Calculated properties

EuN2Sn (P3m1); DFT (PBEsol); volume: 17.6 Å³ per atom
Sb2Te3, 2D sheet; LAK; ionization energy: 5.13 eV
AlCu (P-1), +1% uniaxial strain along [001]; r2SCAN meta-GGA; volume: 13.7 Å³ per atom; vs experiment: unstrained AlCu (C2/m): volume = 14.03 Å³/atom (diffraction)
S4SnZr, 2D sheet, fixed ZrSnSe4 cell; DFT-LDA; computed smallest direct gap: 0.520 eV